DFT results

1. TaSn2PtS8 (space group P3m1): PET-OMAD-S (machine-learned potential) (remark: doubtful: it includes the strain energy of another functional's geometry) formation energy from the elements -0.6 eV/atom
2. AgInOS (space group P21/c), fixed AgGaOS cell: GAM hole effective mass (harmonic mean over directions) 2.842 m0, median energy of optical transitions 5.040 eV
3. LiVSe2 (space group R3m), +1.5% (0001) biaxial strain: hybrid DFT (HSE06) calculated lowest direct bandgap 0.733 eV, hole effective mass (harmonic mean over directions) 1.163 m0, strain energy per atom 4.254 meV atom⁻¹, avg. in-plane stress (+ = tension) 2.691 GPa
4. Cs3RbOI2 (space group Immm): hybrid DFT (HSE06) longest Rb bond length in the first coordination shell 2.867 Å
5. Fe2Pt3Pd7 (space group C2/m): DFT (r2SCAN) atomic volume 15 Å^3/atom
6. rock-salt HfN (space group Fm-3m): DFT-PBEsol density of electronic states g(E) within roughly 0.2 eV on either side of the Fermi level 0.299 states/eV per atom, average band velocity magnitude at EF 11.04 10⁵ m/s
7. Mg6Zr3Sc5 (space group Amm2), Amm2 site ordering, fraction of unlike pairs = 50%: DFT (r2SCAN) mass density 3.271 g/cc, average nearest-neighbor distance 3.137 Å, lattice constant a 4.596 Å, lattice parameter b 4.596 Å, unit-cell edge length c 30.97 Å
8. CaHgGa6 (space group P4/mmm), pressurized to 5 GPa: DFT-PBEsol density of electronic states g(E) within roughly 0.2 eV on either side of the Fermi level 0.248 states/eV per atom
9. Ni7Sn (space group P-6m2), -3.6% biaxial strain in the (0001) plane: DFT (r2SCAN) total magnetic moment per atom 0.4 μB/atom
10. cubic lead hafnate (space group Pm-3m): optB88-vdW calculated lowest direct bandgap 2.518 eV; vs experimental value: PbHfO3 (perovskite, Pbam): band gap = 3.4 eV (optical measurement)
11. LiAgTlAlS4 (space group I-4): WC (remark: doubtful) hole effective mass (harmonic mean over directions) 1.404 m0
12. Sn7Si2C3 (space group P3m1): DFT-PBEsol R at 589 nm 72.49 %, n at 589 nm 1.986, extinction coefficient k at 589 nm 4.467, n at 193 nm 1.283, extinction coefficient k at 193 nm 2.068
13. LuInOSe2 (space group P4/nmm): PBEsol+D3(BJ) atomic volume 20 Å^3/atom
14. MgCd2Sc6Al3 (space group C2/m), fixed MgCd2Sc6In3 cell: DFT-PBEsol Debye characteristic temperature from elastic data 351.9 K
15. CuCo7 (space group P-6m2): PBEsol+DMFT largest long-lived d-shell local moment in the paramagnetic state 0.853 Bohr magnetons, max. instantaneous d moment 1.627 Bohr magnetons, effective mass enhancement 2.414
16. PtAl (space group R-3m), fixed PtCu cell: SevenNet-l3i5 (machine-learned potential) polycrystalline shear modulus in the Voigt-Reuss-Hill approximation 61.87 GPa, aggregate Young's modulus Y (VRH) 172.3 GPa, elastic constant C11 447.9 GPa, elastic constant C12 290.8 GPa, elastic constant C13 149.0 GPa, elastic constant C33 382.1 GPa
17. Ti3Au3Zn3Al2Ga (space group P-1), P-1 site ordering, fraction of unlike pairs = 44%: BEEF-vdW density of electronic states g(E) within roughly 0.4 eV on either side of the Fermi level 0.619 states/eV per atom
18. Sr2RhCoSi2 (space group P-4m2), +1.2% biaxial strain in the (001) plane: TM density of electronic states g(E) within roughly 0.2 eV on either side of the Fermi level 0.531 states/eV per atom
19. MoNi4 (space group I4/m): DFT (LDA) formation energy from the elements -0.1 eV/atom
20. Mn4Pt2CuAu (space group C222): BEEF-vdW density of electronic states g(E) within roughly 0.2 eV on either side of the Fermi level 0.396 states/eV per atom, spin polarisation of the electronic states near the Fermi level -5.96 %, maximum site-projected spin moment 3.681 Bohr magnetons
21. Y3Cu4Ge4 (space group Immm), +3% strain along the [001] axis, no transverse cell relaxation: DFT (r2SCAN) (remark: doubtful: the average over energy may be far from the value at the Fermi level itself, and can even change the other way) density of electronic states g(E) within roughly 0.4 eV on either side of the Fermi level 0.212 states/eV per atom
22. InAu2SnBi (space group C2/m): HISS atomic volume 25 Å^3/atom
23. Sr2LaRuO6 (space group P4/mmm), fixed Sr2ScRuO6 cell: DFT-PBEsol density of electronic states g(E) within roughly 0.2 eV on either side of the Fermi level 0.658 states/eV per atom
24. TiNi5 (space group Cmmm): optB86b-vdW density of electronic states g(E) within roughly 0.2 eV on either side of the Fermi level 1.033 states/eV per atom
25. LiMgCoPb (space group F-43m): DFT-PBEsol (remark: doubtful) maximum site-projected spin moment 0.197 Bohr magnetons
26. Sc7Ge2Te2 (space group Imm2), under uniaxial strain of +0.75% in the [001] direction: DFT (r2SCAN) lattice constant a 4.002 Å, lattice parameter b 13.85 Å, unit-cell edge length c 8.950 Å, mass density 4.788 g/cc, average nearest-neighbor distance 2.805 Å, shortest Te nearest-neighbour distance 2.861 Å
27. Sn2WMoSe8 (space group P3m1), +4.5% shear strain between [0001] and [1-100]: r2SCAN+rVV10 calculated Eg 0.0 eV
28. Ta6V2Pd (space group Immm), under uniaxial strain of +1.5% in the [010] direction: r2SCAN+SOC calculated Eg 0.0 eV
29. ordered TaSi0.5Ge1.5 (space group C2): DFT (r2SCAN) formation energy from the elements -0.2 eV/atom
30. CdH12TeO9 (space group R3), pressurized to 1.5 GPa: hybrid DFT (HSE06) calculated lowest direct bandgap 5.977 eV
31. YCuNiGe2 (space group I-4m2): hybrid DFT (HSE06) density of electronic states g(E) within roughly 0.2 eV on either side of the Fermi level 0.271 states/eV per atom
32. WTa3Co7Cu (space group P3m1): DFT-PBEsol density of electronic states g(E) within roughly 0.4 eV on either side of the Fermi level 1.377 states/eV per atom, spin polarisation of the electronic states near the Fermi level -9.62 %, maximum site-projected spin moment 0.747 Bohr magnetons